Calculated properties

Q: What does hybrid DFT (HSE06) give for Lu4O4TeSe in P-3m1?
A: The theoretical band-gap energy is 1.14 eV.

Task: estimate the hybrid DFT (HSE06) result for MoZnCu₂Ba₄O₁₀ in Fmm2.
Answer: theoretical band-gap energy 0.00 eV

Q: What does hybrid DFT (HSE06) give for Ag3TaS4 in P-43m?
A: The theoretical band-gap energy is 2.78 eV.

Q: What does DFT-PBE give for ordered Ga₀.₅Al₁.₅O₃ in P2?
A: The theoretical band-gap energy is 4.58 eV.
Experimentally, Ga0.5Al1.5O3 (alloy, R-3c) has a band gap of 7.88 eV (film, XPS energy-loss onset).

Task: estimate the DFT-PBE result for CsBiF6 in Fm-3m.
Answer: theoretical band-gap energy 3.30 eV

Task: estimate the DFT (r2SCAN) result for GaMgLiF₆ in P4₂nm.
Answer: theoretical band-gap energy 7.25 eV

Task: estimate the HSE06 with spin-orbit coupling result for Zn3As2 in P42/nmc.
Answer: theoretical band-gap energy 0.62 eV
In the lab, Zn3As2 (tetragonal) shows a band gap of 0.93 eV (300 K).

Q: What does HSEsol give for Pt₂Be₂ZnS₅ in I4̄m2?
A: The theoretical band-gap energy is 2.49 eV.

Q: What does hybrid DFT (HSE06) give for AlP in Cmc21?
A: The theoretical band-gap energy is 2.88 eV.
Experiment gives AlP (F-43m) a band gap of 2.43 eV.

Task: estimate the hybrid DFT (HSE06) result for Ag₂BaS₂ in P3̄m1.
Answer: theoretical band-gap energy 2.00 eV

Task: estimate the hybrid DFT (HSE06) result for LiBeSO₄F in P2₁/m.
Answer: theoretical band-gap energy 8.65 eV

Task: estimate the DFT-PBE result for MgH2P2O5 in Ama2.
Answer: theoretical band-gap energy 5.88 eV

Q: What does hybrid DFT (HSE06) give for Li₂S₂ (lithium disulfide) in I4/mcm?
A: The theoretical band-gap energy is 2.63 eV.

Task: estimate the hybrid DFT (HSE06) result for ZnSO₄ (zinc sulfate) in F4̄3m.
Answer: theoretical band-gap energy 6.50 eV

Q: What does an optimally tuned hybrid with spin-orbit coupling give for KCuHfS3 in Cmcm?
A: The theoretical band-gap energy is 2.07 eV.
When it is measured, the band gap is 1.7 eV (powder, diffuse reflectance).

Q: What does r2SCAN+U+rVV10 give for Mn₇S₂Cl₁₀ in P2/m?
A: The theoretical band-gap energy is 2.61 eV.